monoclinic hafnia
functional: HSE
calculated bandgap: 5.7 eV
measured: band gap = 5.8 eV (monoclinic)

Ni2Mo3O8 (P63mc)
functional: HSE
calculated bandgap: 2.9 eV
measured: band gap = 1.7 eV (polar hexagonal A2Mo3O8 (kamiokite type), single crystal, optical transmittance)

Bi2PdB8N8 (R-3m, No. 166)
functional: vdW-DF3-opt2
calculated bandgap: 0.0 eV

BaAl2I8 (P-4n2, No. 118)
functional: HSE
calculated bandgap: 4.4 eV

NaBiAlOsO6 (R3, No. 146)
functional: HSE
calculated bandgap: 1.9 eV

RuTeS (R-3)
functional: r2SCAN+rVV10
calculated bandgap: 0.1 eV

Ru2OBr2Cl4 (C2/m, No. 12)
functional: HSE
calculated bandgap: 1.1 eV

AgRuO(PO4) (P212121)
functional: HSE06+D3
calculated bandgap: 2.4 eV

SiS2 (P21/c)
functional: HSE
calculated bandgap: 4.1 eV

V6OsSi (Pm-3, No. 200)
functional: r²SCAN
calculated bandgap: 0.0 eV

Li6Ag4Mg5Si5S20 (Pc, No. 7)
functional: r2SCANh
calculated bandgap: 4.1 eV

AgAu2AsS4 (I-42m, No. 121)
functional: HSE
calculated bandgap: 0.3 eV

vanadium phosphorus trisulfide (R-3, No. 148)
functional: HSE
calculated bandgap: 2.9 eV

Sr3VSb3 (Pnma, No. 62)
functional: r²SCAN
calculated bandgap: 0.6 eV

Cr2Ru2O11 (R32, No. 155)
functional: r2SCAN+U+rVV10
calculated bandgap: 0.9 eV

Cu4HgSi2Te7 (C2, No. 5)
functional: r2SCAN+rVV10
calculated bandgap: 0.6 eV

Ba3Sm2O6 (R-3c, No. 167)
functional: r2SCANh
remark: 4f levels left out
calculated bandgap: 4.6 eV

magnesium metasilicate ilmenite
functional: DD-RSH-CAM
calculated bandgap: 10.2 eV
measured: MgSiO3 (enstatite, Pbca): band gap = 8.8 eV (300 K, normal-incidence specular reflectance)

RbH2SeI (Pmma)
functional: HSE
calculated bandgap: 4.6 eV

germanium disulfide (P3121, No. 152)
functional: HSE
calculated bandgap: 3.0 eV
measured: GeS2 (amorphous, glass): optical gap = 3.2 eV (approximate)

Ca2PbTe3 (I4/mmm, No. 139)
functional: HSE
calculated bandgap: 1.7 eV

MnInGaAlO6 (Pna21, No. 33)
functional: HSE
calculated bandgap: 3.2 eV

Ba3Mn3O7 (Cc, No. 9)
functional: HSE
calculated bandgap: 2.4 eV

zinc-blende GeSi (F-43m)
functional: HSE
calculated bandgap: 1.1 eV
measured: Si0.5Ge0.5 (alloy, amorphous): optical gap = 1.43 eV (film, hydrogenated a-Si,Ge:H, about 50 at.% Ge, magnetron sputtered, Tauc plot)

MgCN2 (Pnma)
functional: HSE
calculated bandgap: 5.7 eV

RbGdCdSe3 (Cmcm, No. 63)
functional: HSE
calculated bandgap: 3.0 eV

LiBa4YIr2O12 (R-3m, No. 166)
functional: HSE
calculated bandgap: 1.7 eV

Na2CoAlO4 (Pc, No. 7)
functional: HSE
calculated bandgap: 3.4 eV

Hf2ON2 (Cmc21, No. 36)
functional: evGW0
calculated bandgap: 4.9 eV

Au2RuSe3 (C2/m)
functional: r2SCAN+rVV10
calculated bandgap: 0.0 eV

NaBaP (P63/mmc)
functional: HSEsol
calculated bandgap: 1.2 eV

Ba3Sb2P4 (P4/mmm, No. 123)
functional: r²SCAN
calculated bandgap: 0.0 eV